Calculated properties

monoclinic ordered Ga$_{1.5}$Al$_{0.5}$O$_3$ (space group Cm, no. 8), under uniaxial strain of +2% in the [010] direction | RPBE | calculated bandgap 2.73 eV; vs lab value: Ga1.5Al0.5O3 (alloy, monoclinic beta, C2/m): band gap 5.15 eV (film, XPS energy loss onset)
Au4Cu2Pd3In3 (space group P3m1) | DFT (PBE) | atomic volume 20.0 Å³/atom
orthorhombic Mo$_3$B (space group Cmcm, no. 63) | DFT (PBE) | Debye characteristic temperature from elastic data 491.5 K
Pb3HfZr2O9 (space group Cmmm) | SevenNet-l3i5 (machine-learned potential) | E$_f$ -2.44 eV per atom
W2Mo2S5Se3 (space group Pm) | PBE+D3(BJ) | calculated E$_g$ (direct) 1.252 eV
monoclinic Pt$_7$TiSi$_5$Ge$_3$ (space group Pm, no. 6), under uniaxial strain of +2.25% in the [100] direction | DFT (PBEsol) | unit-cell edge length a 6.184 Å | lattice constant b 3.604 Å | c 11.15 Å | crystallographic density D$_x$ 11.84 g/cc | mean nearest-neighbour distance 2.463 Å | shortest Pt–X distance (X in the first shell) 2.385 Å
beta-GaSe (space group P6$_3$/mmc, no. 194), biaxial ε$_∥$ = +1.6%, (0001) plane | PBE+D3(BJ) | atomic volume 25.0 Å³/atom; vs lab value: unstrained GaSe (P63/mmc): volume 24.24 Å³/atom (diffraction)
MgZn3O4 (space group P3m1) | DFT-LDA | calculated E$_g$ (direct) 1.117 eV; vs lab value: Mg0.25Zn0.75O (alloy, wurtzite, P63mc): band gap 3.8 eV (film, 300 K, optical absorption)
Nb2O5 (space group P2/m) | MACE-MPA-0+D3(BJ) (machine-learned potential) (remark: doubtful) | E − E(I4/mmm) -172.3 meV atom⁻¹
orthorhombic AsSI (space group Pnma, no. 62), biaxially strained by +2% in the (001) plane, cell otherwise fixed | r²SCAN+D3(BJ) | energy difference ΔE with respect to the unstrained lattice 3.540 meV atom⁻¹ | mean in-plane stress σ$_∥$ (positive = tensile) 1.041 GPa
orthorhombic SnGaLu (space group Imma, no. 74), at 1.5 gigapascals | DFT (PBE) | maximum first-shell bond length around tin 3.495 Å | relative change in volume ΔV/V$_0$ -2.554 %
monoclinic C$_2$SiN$_4$ (space group Cc, no. 9) | DFT (PBE) | unit-cell edge length a 5.936 Å | lattice constant b 8.738 Å | c 4.882 Å | crystallographic density D$_x$ 3.394 g/cc | mean nearest-neighbour distance 1.451 Å | angle between the a and c axes of the conventional cell 123.3 °